DFT results

With hybrid DFT (HSE06), we obtain for PdGeO₃ (Pmma, no. 51) a calculated least direct gap of 3.07 eV.
Calculations on demicheleite-(Br) (BiSBr) (Pnma) with r2SCAN+rVV10 yield a density of 6.50 g/cm³ and a cohesive energy of 3.02 eV/atom. Measurements on it find a density of 6.83 g/cm³ (298 K, X-ray).
Calculations on PdZrCl6 (C2/c) with r2SCAN+rVV10 yield a net moment of 0.0 μB/atom.
With DFT (r2SCAN), we obtain for NiAs-type MgSe a mean electron mass of 0.37 m_e.
With r2SCAN+rVV10, we obtain for Cu₄HgTe₄ (Immm, no. 71) a volume of 24 Å³/atom.
With r2SCAN+rVV10, we obtain for Tl2HgBr4 (P4/mmm) a density of 7.21 g/cm³, an energy above competing phases of 22 meV/atom and a cohesive energy of 2.40 eV/atom.
With DFT (r2SCAN), we obtain for LiCdVO4 (I-4) a volume of 14 Å³/atom.
Calculations on RbLu2O2F3 (Cmmm) with DFT (r2SCAN) yield a net moment of 0.0 μB/atom.
With DFT-PBE, we obtain for K₂Au₃Ge₅ (Ibam, no. 72) a density of 7.50 g/cm³, an energy above competing phases of 44 meV/atom, a cohesive energy of 3.13 eV/atom and a states at Fermi level of 0.37 per eV per atom.
Calculations on RbH (Cmcm, no. 63) with hybrid DFT (HSE06) yield a calculated least direct gap of 3.87 eV. When RbH (Fm-3m) is measured, the band gap is 4.91 eV (powder, optical transmission).
Calculations on Rb₂TlSn₃F₉ (Amm2, no. 38) with DFT (r2SCAN) yield a net moment of 0.0 μB/atom.
Calculations on LiAlSi (P63mc) (wavelength: 250, thickness: 10) with DFT-PBEsol (remark: only rough, in a semimetal) yield a ratio of the second-greatest to the greatest of the three principal plasma energies of 0.90.
With r2SCAN+rVV10, we obtain for NaGaCl₄ (I4̄2m, no. 121) an energy of formation of -1.7 eV/atom.
Calculations on LiCuCO₃ (Cmcm, no. 63) with r2SCAN+rVV10 yield a density of 3.36 g/cm³, an energy above competing phases of 32 meV/atom and a cohesive energy of 5.16 eV/atom.
With PBEsol, at 300 K with vibrations, we obtain for PrMgPdZn3 (Amm2) a volume at 300 K with vibrations by PBEsol of 18.51 Å³ per atom.
Calculations on CsTlI₃ (R3̄, no. 148) with r2SCAN+rVV10 yield a density of 5.13 g/cm³, an energy above competing phases of 43 meV/atom and a cohesive energy of 2.49 eV/atom.
With DFT (r2SCAN), we obtain for LaIr₂B₂C (I4/mmm, no. 139) a plasma energy in r2SCAN of 4.78 eV, a resistivity at 300 K of a square wire 8 nm wide in r2SCAN of 27.8 μΩ cm, a phonon-limited resistivity at 77 K by Ziman's formula in r2SCAN of 2.35 μΩ cm, a rise of the phonon-limited resistivity with temperature at 300 K in r2SCAN of 0.397 % per K, a Drude lifetime of the electrons at 300 K in r2SCAN of 13.0 fs and a ratio of the highest to the lowest resistivity by direction in r2SCAN of 1.77.
Calculations on 1T-ZrTe2 (P-3m1) with PBEsol with the coupling to phonons yield a Sommerfeld coefficient γ of 3.80 mJ/(mol K²).
Calculations on TaCo₂B₂ (P3₁, no. 144) with DFT (r2SCAN) yield a density of 11.05 g/cm³, a cohesive energy of 6.40 eV/atom and a states at Fermi level of 0.41 per eV per atom.
With DFT (r2SCAN), we obtain for Ba3Sn2O7 (I4/mmm) a volume of 15 Å³/atom.
With DFT-PBEsol, we obtain for NiAgSn₂ (P3̄m1, no. 164) a phonon-limited resistivity at 300 K of 9 μΩ cm.
Calculations on LiBeN (P4/nmm) with rev-vdW-DF2 yield an energy of formation of -1.0 eV/atom.
Calculations on KSnAsS (P3m1) with DFT (r2SCAN) yield a density of 3.62 g/cm³, an energy above competing phases of 114 meV/atom and a cohesive energy of 3.10 eV/atom.
With DFT-PBE, we obtain for LiScZrRu (F4̄3m, no. 216) an energy of formation of -0.3 eV/atom.
With DFT (r2SCAN), we obtain for AgSiF₅ (I4̄, no. 82) a volume of 13 Å³/atom.
With r2SCAN+rVV10, we obtain for ScRhSi (Pnma, no. 62) a density of 6.17 g/cm³, an energy above competing phases of -77 meV/atom, a cohesive energy of 6.13 eV/atom and a states at Fermi level of 0.34 per eV per atom.
Calculations on Y₃Ag₂Al₇ (R3̄m, no. 166) with DFT (r2SCAN) yield an energy of formation of -0.5 eV/atom.
Calculations on WOBr₃ (P4₂/mnm, no. 136) with hybrid DFT (HSE06) yield a calculated least direct gap of 1.16 eV.
Calculations on LiBiS₂ (P3̄m1, no. 164) with r2SCAN+D4 yield an energy of formation of -0.9 eV/atom.
Calculations on NaAlGe (P4/nmm, no. 129) with DFT-PBEsol yield a density of 3.23 g/cm³ and a states at Fermi level of 0.17 per eV per atom.
Calculations on SbSI (C2/m) with optB86b-vdW yield an energy of formation of -0.3 eV/atom. Measurements on SbSI (phase not stated) find a formation enthalpy of -25.4 kcal/mol, or -0.367 eV/atom (vapour pressure measurement).
Calculations on NiTiS₂ (P4̄m2, no. 115) with DFT (r2SCAN) yield an energy of formation of -1.1 eV/atom.